First-principles data

tetragonal SrTiB₄C₄ (P4/m); DFT (PBEsol); DOS near EF (about ±0.2 eV): 0.133 states/eV per atom
orthorhombic Sn₂PbSi (Pmm2), biaxially strained by -0.75% in the (001) plane; LAK (remark: doubtful); DOS near EF (about ±0.2 eV): 0.083 states/eV per atom
orthorhombic AgSbPCl (Amm2), under 1.5 GPa; PBE+D3(BJ); DOS near EF (about ±0.2 eV): 0.192 states/eV per atom
tetragonal SnP (I4mm), under biaxial strain of -3% in the (001) plane, other dimensions fixed; r2SCAN meta-GGA; DOS near EF (about ±0.2 eV): 0.219 states/eV per atom; average Fermi velocity: 14.79 10⁵ m/s
cubic Ti₃WC₄ (Pm3̄m), using the V₃WC₄ cell parameters; DFT (PBE); DOS near EF (about ±0.2 eV): 0.310 states/eV per atom
tetragonal Ag₂Cd (I4/mmm), biaxially strained by +1.5% in the (001) plane; DFT (PBEsol); DOS near EF (about ±0.2 eV): 0.285 states/eV per atom; mean in-plane stress (negative in compression): 1.381 GPa
trigonal MnFeNi (P3m1); PW91; DOS near EF (about ±0.2 eV): 1.260 states/eV per atom; average Fermi velocity: 2.826 10⁵ m/s
Mn6InGaN2 (P4/mmm), -3% biaxial strain in the (001) plane; DFT (PBEsol); DOS near EF (about ±0.2 eV): 0.719 states/eV per atom; DOS spin polarization near EF: -32.69 %; largest atomic spin magnetic moment: 2.276 μB; energy relative to the unstrained structure: 33.74 meV atom⁻¹; mean in-plane stress (negative in compression): -17.85 GPa
rhombohedral ordered Si₀.₅Ge₀.₂₅Sn₀.₂₅ (R3m); DFT (PBEsol); DOS near EF (about ±0.2 eV): 0.069 states/eV per atom
AgAuB2C2 (P-3m1); rev-vdW-DF2; DOS near EF (about ±0.2 eV): 0.235 states/eV per atom
calcite-type FeBO₃; DFT (PBEsol) (remark: not the ground state; doubtful); DOS near EF (about ±0.2 eV): 0.550 states/eV per atom; largest atomic spin magnetic moment: 3.736 μB; vs measured: ordered moment = 4.7 μB (for Fe, 77 K)
CoAgZn2 (P4/mmm); r2SCAN meta-GGA (remark: doubtful); DOS near EF (about ±0.2 eV): 0.463 states/eV per atom
rhombohedral TiBiSc₂O₆ (R32), under 2 GPa; DFT (PBE) (remark: doubtful); DOS near EF (about ±0.2 eV): 0.277 states/eV per atom; DOS spin polarization near EF: 26.53 %
cubic RuCoAl₂ (Fm3̄m); DFT (PBE) (remark: doubtful); DOS near EF (about ±0.2 eV): 0.509 states/eV per atom
tetragonal CuIn₂ (I4/mmm); PBE+SOC; DOS near EF (about ±0.2 eV): 0.425 states/eV per atom; average Fermi velocity: 11.06 10⁵ m/s
tetragonal AgIn (P4/mmm), under biaxial strain of +3.6% in the (001) plane, other dimensions fixed; r²SCAN+D4; DOS near EF (about ±0.2 eV): 0.350 states/eV per atom; average Fermi velocity: 11.99 10⁵ m/s; energy relative to the unstrained structure: 24.50 meV atom⁻¹; mean in-plane stress (negative in compression): 4.779 GPa
tetragonal Ce₂Ni₂In (P4/mbm), using the La₂Ni₂In cell parameters; DFT (PBE); DOS near EF (about ±0.2 eV): 2.095 states/eV per atom; DOS spin polarization near EF: 31.59 %; largest atomic spin magnetic moment: 0.298 μB
B2 YRh (Pm3̄m), under 4 GPa; DFT (PBE) (remark: doubtful); DOS near EF (about ±0.2 eV): 0.527 states/eV per atom; average Fermi velocity: 4.906 10⁵ m/s
orthorhombic LiLaZnAs₂ (Pmmm), under 5 GPa; optB86b-vdW (remark: doubtful); DOS near EF (about ±0.2 eV): 0.300 states/eV per atom
tetragonal Ba₂CdTeS₆ (I4/m), under 3 GPa; DFT-LDA; DOS near EF (about ±0.2 eV): 0.224 states/eV per atom
rhombohedral AgInTe₂ (R3m), biaxially strained by +1.6% in the (112̄0) plane; DFT (PBEsol); DOS near EF (about ±0.2 eV): 0.212 states/eV per atom; average Fermi velocity: 3.233 10⁵ m/s
rhombohedral Pd₃Ag₃Sn₂ (R3̄m); DFT (PBEsol); DOS near EF (about ±0.2 eV): 0.357 states/eV per atom
orthorhombic MnCoPtNi (Pmmm), biaxially strained by -1.5% in the (001) plane; DFT (PBE); DOS near EF (about ±0.2 eV): 1.052 states/eV per atom; average Fermi velocity: 2.818 10⁵ m/s; DOS spin polarization near EF: 37.48 %; largest atomic spin magnetic moment: 2.855 μB
cubic NiTi₂ (Fm3̄m), using the NiCu₂ cell parameters; DFT-LDA; DOS near EF (about ±0.2 eV): 1.494 states/eV per atom; average Fermi velocity: 2.614 10⁵ m/s; largest atomic spin magnetic moment: 0.000 μB
PbSi3C2Ge2 (P3m1); rSCAN; DOS near EF (about ±0.2 eV): 0.108 states/eV per atom
trigonal CuAgInSn (P3m1), biaxially strained by +2% in the (101̄0) plane; DFT (PBEsol); DOS near EF (about ±0.2 eV): 0.379 states/eV per atom; average Fermi velocity: 9.545 10⁵ m/s; energy relative to the unstrained structure: 4.902 meV atom⁻¹; mean in-plane stress (negative in compression): 2.100 GPa
rhombohedral CdSnP₂ (R3m); r²SCAN+rVV10; DOS near EF (about ±0.2 eV): 0.092 states/eV per atom
cubic Pd (Fm3̄m); r2SCAN meta-GGA; DOS near EF (about ±0.2 eV): 2.076 states/eV per atom; average Fermi velocity: 2.879 10⁵ m/s; Hill shear modulus: 41.22 GPa; aggregate Young's modulus Y (VRH): 115.2 GPa; elastic stiffness c11: 215.0 GPa; elastic stiffness c12: 171.6 GPa; vs measured: shear modulus = 44.1 GPa (polycrystal, 293 K), Young's modulus = 117 GPa (cold worked), C11 = 227.1 GPa (single crystal, 300 K), C12 = 176.1 GPa (0 K, low-temperature limit)
orthorhombic ordered CrP₀.₅As₀.₅ (Pmn2₁); DFT (PBEsol); DOS near EF (about ±0.2 eV): 1.061 states/eV per atom; DOS spin polarization near EF: 11.30 %; largest atomic spin magnetic moment: 0.349 μB
BiGaN2 (R-3m); DFT (PBE); DOS near EF (about ±0.2 eV): 0.074 states/eV per atom
trigonal FeNi₃Si₂ (P3̄m1); WC; DOS near EF (about ±0.2 eV): 0.577 states/eV per atom; DOS spin polarization near EF: -8.73 %; largest atomic spin magnetic moment: 0.903 μB
trigonal WHfTe₄ (P3m1); r²SCAN+rVV10; DOS near EF (about ±0.2 eV): 0.303 states/eV per atom